First-principles data

PBEsol gives RhNiZnGa in F-43m ((110) in-plane biaxial strain of +3.6%) a volume of 13.0 Å^3/atom.
HISS gives InAl3N3Sb in Cm a volume of 16.1 Å^3/atom.
PET-OMat-S (machine-learned potential) predicts that Zr2PtNi3Si4 in P-4m2 has a volume of 14.3 Å^3/atom.
BLYP predicts that Ruddlesden-Popper Sr2HfO4 in I4/mmm has a volume of 16.0 Å^3/atom.
r2SCAN+rVV10 gives Ca4N2BrI in R-3m a volume of 21.4 Å^3/atom.
r²SCAN predicts that Zr3Ti3N in P1 (at 1.5 GPa) has a volume of 17.9 Å^3/atom.
PBEsol predicts that Sr2ZrPdO6 in Fm-3m has a volume of 12.8 Å^3/atom.
r²SCAN gives stannite-type CuMn2InSe4 in I-42m (uniaxial strain ε = +0.5% along [110]) a volume of 24.7 Å^3/atom.
PET-OMat-S (machine-learned potential) predicts that Ti4RuCo4Ni in P4/mmm ((001) in-plane biaxial strain of -1.5%) has a volume of 12.7 Å^3/atom.
optPBE-vdW gives Ni2BiCuIn8 in P422 a volume of 22.8 Å^3/atom.
PET-MAD-S 1.6 (machine-learned potential) gives Zr2B3 in Cmcm a volume of 11.6 Å^3/atom.
rVV10 gives In2Te3 in Imm2 a volume of 37.2 Å^3/atom. When In2Te3 (F-43m) is measured, the volume is 35.18 Å³/atom (diffraction).